DFT-HSE06 predicts that trigonal Ag₂AlGaO₄ (space group P3̄m1) (3 + 3 superlattice) has a calculated density of 6.776 g/cm³, a mean distance to the closest neighbouring atom of 1.995 angstrom, a length of lattice vector a of 2.942 angstrom, a lattice constant c of 36.92 angstrom, a mean Ga–neighbor distance (6 nearest neighbors) of 1.980 angstrom and a mean Al–neighbor distance (6 nearest neighbors) of 1.941 angstrom.

DFT-r2SCAN gives hexagonal Hf₆GeBi₂ (space group P6̄) a calculated density of 13.13 g/cm³, a mean distance to the closest neighbouring atom of 2.820 angstrom, a length of lattice vector a of 7.796 angstrom, a lattice constant c of 3.751 angstrom and a mean Hf–neighbor distance (8 nearest neighbors) of 3.036 angstrom.

DFT-r2SCAN predicts that orthorhombic AgSb (space group Pmma) has a calculated density of 8.351 g/cm³, a mean distance to the closest neighbouring atom of 2.933 angstrom, a length of lattice vector a of 5.925 angstrom, a b-axis length of 3.977 angstrom, a lattice constant c of 7.750 angstrom and a mean Sb–neighbor distance (12 nearest neighbors) of 3.396 angstrom.

DFT-r2SCAN predicts that orthorhombic TaMoRhCu₅ (space group Amm2) (1 + 1 superlattice) has a calculated density of 10.99 g/cm³, a mean distance to the closest neighbouring atom of 2.569 angstrom, a length of lattice vector a of 4.228 angstrom, a b-axis length of 5.502 angstrom, a lattice constant c of 9.064 angstrom and a mean Mo–neighbor distance (12 nearest neighbors) of 2.652 angstrom.

DFT-r2SCAN predicts that tetragonal Nb₄Cr₂IrRh (space group P4/mmm) (2 + 2 superlattice) has a calculated density of 10.44 g/cm³, a mean distance to the closest neighbouring atom of 2.681 angstrom, a length of lattice vector a of 3.115 angstrom, a lattice constant c of 25.26 angstrom, a mean Rh–neighbor distance (14 nearest neighbors) of 2.920 angstrom and a mean Ir–neighbor distance (14 nearest neighbors) of 2.929 angstrom.

DFT-r2SCAN gives tetragonal Ta₂Zr₂In₂AlGa (space group P4mm) (1 + 1 superlattice) a calculated density of 9.493 g/cm³, a mean distance to the closest neighbouring atom of 2.888 angstrom, a length of lattice vector a of 2.997 angstrom, a lattice constant c of 16.95 angstrom, a mean Al–neighbor distance (12 nearest neighbors) of 2.922 angstrom and a mean Ga–neighbor distance (12 nearest neighbors) of 2.898 angstrom.

DFT-r2SCAN predicts that trigonal Ag₄PtAu (space group P3̄m1) (4 + 4 superlattice) has a calculated density of 13.53 g/cm³, a mean distance to the closest neighbouring atom of 2.860 angstrom, a length of lattice vector a of 2.860 angstrom, a lattice constant c of 57.07 angstrom, a mean Au–neighbor distance (12 nearest neighbors) of 2.897 angstrom and a mean Pt–neighbor distance (12 nearest neighbors) of 2.863 angstrom.

DFT-r2SCAN predicts that orthorhombic SrAuSnPb (space group Amm2) (1 + 1 superlattice) has a calculated density of 8.677 g/cm³, a mean distance to the closest neighbouring atom of 2.973 angstrom, a length of lattice vector a of 4.794 angstrom, a b-axis length of 4.759 angstrom, a lattice constant c of 20.48 angstrom and a mean Sn–neighbor distance (3 nearest neighbors) of 2.842 angstrom.

DFT-r2SCAN predicts that Sc2HfTiRu2Co2 (space group P4mm) (1 + 1 superlattice) has a calculated density of 8.485 g/cm³, a mean distance to the closest neighbouring atom of 2.698 angstrom, a length of lattice vector a of 3.143 angstrom, a lattice constant c of 12.61 angstrom, a mean Hf–neighbor distance (14 nearest neighbors) of 2.907 angstrom and a mean Ti–neighbor distance (14 nearest neighbors) of 2.851 angstrom.

DFT-r2SCAN predicts that tetragonal NbVRu₄Zn₂ (space group P4/mmm) (1 + 1 superlattice) has a calculated density of 10.08 g/cm³, a mean distance to the closest neighbouring atom of 2.622 angstrom, a length of lattice vector a of 3.074 angstrom, a lattice constant c of 11.84 angstrom, a mean V–neighbor distance (8 nearest neighbors) of 2.599 angstrom and a mean Nb–neighbor distance (8 nearest neighbors) of 2.665 angstrom.

DFT-r2SCAN gives orthorhombic Ba₂AgIrS₄ (space group Amm2) (2 + 2 superlattice) a calculated density of 5.621 g/cm³, a mean distance to the closest neighbouring atom of 2.599 angstrom, a length of lattice vector a of 11.02 angstrom, a b-axis length of 6.939 angstrom, a lattice constant c of 10.86 angstrom and a mean Ir–neighbor distance (4 nearest neighbors) of 2.349 angstrom.

DFT-HSE06 predicts that rhombohedral Y₄C₂SeS (space group R3m) (1 + 1 superlattice) has a calculated density of 5.221 g/cm³, a mean distance to the closest neighbouring atom of 2.607 angstrom, a length of lattice vector a of 3.693 angstrom, a lattice constant c of 39.63 angstrom, a mean S–neighbor distance (6 nearest neighbors) of 2.859 angstrom and a mean Se–neighbor distance (6 nearest neighbors) of 2.936 angstrom.

DFT-PBEsol predicts that rhombohedral Ca₄Co₃Ir₃Pb₂ (space group R3̄m) (2 + 2 superlattice) has a calculated density of 9.737 g/cm³, a mean distance to the closest neighbouring atom of 2.740 angstrom, a length of lattice vector a of 5.467 angstrom, a lattice constant c of 52.50 angstrom, a mean Ir–neighbor distance (6 nearest neighbors) of 2.751 angstrom and a mean Co–neighbor distance (6 nearest neighbors) of 2.698 angstrom.

DFT-PBEsol predicts that trigonal GdLuO₃ (space group P3̄m1) (2 + 2 superlattice) has a calculated density of 9.550 g/cm³, a mean distance to the closest neighbouring atom of 2.255 angstrom, a length of lattice vector a of 3.636 angstrom, a lattice constant c of 11.55 angstrom, a mean Gd–neighbor distance (7 nearest neighbors) of 2.377 angstrom and a mean Lu–neighbor distance (7 nearest neighbors) of 2.333 angstrom.

DFT-r2SCAN gives ScInO3 (space group R3c) a calculated density of 5.601 g/cm³, a mean distance to the closest neighbouring atom of 2.084 angstrom, a length of lattice vector a of 5.425 angstrom, a lattice constant c of 14.50 angstrom and a mean Sc–neighbor distance (3 nearest neighbors) of 2.072 angstrom.

DFT-HSE06 predicts that pretulite (ScPO₄) has a calculated density of 3.690 g/cm³, a mean distance to the closest neighbouring atom of 1.637 angstrom, a length of lattice vector a of 6.599 angstrom, a lattice constant c of 5.783 angstrom and a mean P–neighbor distance (4 nearest neighbors) of 1.531 angstrom. Experiment gives it a density of 3.7 g/cm³ (tetragonal) and a = 6.574, c = 5.791 Å (diffraction).

DFT-HSE06 gives tetragonal HfGeO₄ (space group I4₁/amd) a calculated density of 7.605 g/cm³, a mean distance to the closest neighbouring atom of 1.798 angstrom, a length of lattice vector a of 6.645 angstrom, a lattice constant c of 6.233 angstrom and a mean Ge–neighbor distance (4 nearest neighbors) of 1.737 angstrom.

DFT-r2SCAN gives monoclinic Ba₄Cu₃Ag₃ (space group P2₁/m) (2 + 2 superlattice) a calculated density of 5.643 g/cm³, a mean distance to the closest neighbouring atom of 3.054 angstrom, a length of lattice vector a of 9.925 angstrom, a b-axis length of 4.662 angstrom, a lattice constant c of 13.58 angstrom and an interaxial angle β in the conventional cell of 94.88 °.

DFT-r2SCAN predicts that rhombohedral Sr₃Pb₃Sn₂O₂ (space group R3̄m) (2 + 2 superlattice) has a calculated density of 7.220 g/cm³, a mean distance to the closest neighbouring atom of 2.668 angstrom, a length of lattice vector a of 7.272 angstrom, a lattice constant c of 34.77 angstrom, a mean Sr–neighbor distance (2 nearest neighbors) of 2.487 angstrom and a mean Pb–neighbor distance (2 nearest neighbors) of 2.628 angstrom.

DFT-r2SCAN gives ZrV2Mn (space group P4/mmm) a calculated density of 6.968 g/cm³, a mean distance to the closest neighbouring atom of 2.584 angstrom, a length of lattice vector a of 2.917 angstrom, a lattice constant c of 6.948 angstrom and a mean V–neighbor distance (13 nearest neighbors) of 2.776 angstrom.

DFT-PBEsol gives tetragonal VCrPt₂ (space group P4/mmm) (3 + 3 superlattice) a calculated density of 15.15 g/cm³, a mean distance to the closest neighbouring atom of 2.652 angstrom, a length of lattice vector a of 2.652 angstrom, a lattice constant c of 23.06 angstrom, a mean V–neighbor distance (12 nearest neighbors) of 2.689 angstrom and a mean Cr–neighbor distance (12 nearest neighbors) of 2.659 angstrom.

DFT-PBEsol gives orthorhombic TbYCuInC (space group Pmmm) (1 + 1 superlattice) a calculated density of 7.641 g/cm³, a mean distance to the closest neighbouring atom of 2.393 angstrom, a length of lattice vector a of 3.867 angstrom, a b-axis length of 4.941 angstrom, a lattice constant c of 4.984 angstrom and a mean Y–neighbor distance (2 nearest neighbors) of 2.492 angstrom.

DFT-PBEsol predicts that orthorhombic EuCaMgPAs (space group Cmc2₁) has a calculated density of 4.417 g/cm³, a mean distance to the closest neighbouring atom of 2.705 angstrom, a length of lattice vector a of 4.231 angstrom, a b-axis length of 15.97 angstrom, a lattice constant c of 7.172 angstrom and a mean Eu–neighbor distance (9 nearest neighbors) of 3.242 angstrom.

DFT-PBEsol gives tetragonal PtCo₄ (space group I4/m) a calculated density of 12.53 g/cm³, a mean distance to the closest neighbouring atom of 2.447 angstrom, a length of lattice vector a of 5.652 angstrom, a lattice constant c of 3.576 angstrom and a mean Pt–neighbor distance (12 nearest neighbors) of 2.545 angstrom.

DFT-r2SCAN gives HfPdNiZn (space group F-43m) a calculated density of 11.44 g/cm³, a mean distance to the closest neighbouring atom of 2.681 angstrom, a length of lattice vector a of 6.192 angstrom and a mean Zn–neighbor distance (8 nearest neighbors) of 2.681 angstrom.

DFT-PBEsol predicts that cubic Fe₃Al (space group Fm3̄m) has a calculated density of 7.120 g/cm³, a mean distance to the closest neighbouring atom of 2.451 angstrom, a length of lattice vector a of 5.661 angstrom and a mean Al–neighbor distance (8 nearest neighbors) of 2.451 angstrom. In the lab, Fe3Al (Fm-3m) shows a density of 6.53 g/cm³ and a = 5.79 Å (295 K, room-temperature experimental value quoted from earlier work).

DFT-PBEsol gives cubic Laves phase ZrV₂ a calculated density of 6.717 g/cm³, a mean distance to the closest neighbouring atom of 2.713 angstrom, a length of lattice vector a of 7.255 angstrom and a mean Zr–neighbor distance (16 nearest neighbors) of 3.041 angstrom. Experimentally, ZrV2 (Fd-3m) has a density of 6.4 g/cm³ and a = 7.438 Å (C15, X-ray diffraction).

rev-vdW-DF2 gives monoclinic Ge₂Po₂TeS (space group Pm) (1 + 1 superlattice) a calculated density of 6.896 g/cm³, a mean distance to the closest neighbouring atom of 2.698 angstrom, a length of lattice vector a of 6.305 angstrom, a b-axis length of 4.014 angstrom, a lattice constant c of 7.138 angstrom and an interaxial angle β in the conventional cell of 105.5 °.

DFT-r2SCAN predicts that orthorhombic ordered NbSe₀.₅S₀.₅ (space group Pmm2) (2 + 2 superlattice) has a calculated density of 7.371 g/cm³, a mean distance to the closest neighbouring atom of 2.563 angstrom, a length of lattice vector a of 3.372 angstrom, a b-axis length of 3.389 angstrom, a lattice constant c of 11.71 angstrom and a mean S–neighbor distance (6 nearest neighbors) of 2.544 angstrom.

DFT-r2SCAN gives orthorhombic Ni₂BiSb (space group Amm2) a calculated density of 10.52 g/cm³, a mean distance to the closest neighbouring atom of 2.619 angstrom, a length of lattice vector a of 3.952 angstrom, a b-axis length of 3.640 angstrom, a lattice constant c of 9.840 angstrom and a mean Bi–neighbor distance (7 nearest neighbors) of 2.784 angstrom.

DFT-r2SCAN predicts that tetragonal Zr₄TaWAu₂ (space group P4/mmm) (1 + 1 superlattice) has a calculated density of 11.88 g/cm³, a mean distance to the closest neighbouring atom of 2.924 angstrom, a length of lattice vector a of 4.831 angstrom, a lattice constant c of 6.728 angstrom, a mean W–neighbor distance (8 nearest neighbors) of 2.904 angstrom and a mean Ta–neighbor distance (8 nearest neighbors) of 2.904 angstrom.

DFT-r2SCAN predicts that orthorhombic BaSrNi₂Zn₂Si₄ (space group C222) has a calculated density of 5.348 g/cm³, a mean distance to the closest neighbouring atom of 2.608 angstrom, a length of lattice vector a of 5.968 angstrom, a b-axis length of 10.21 angstrom, a lattice constant c of 5.969 angstrom and a mean Si–neighbor distance (5 nearest neighbors) of 2.483 angstrom.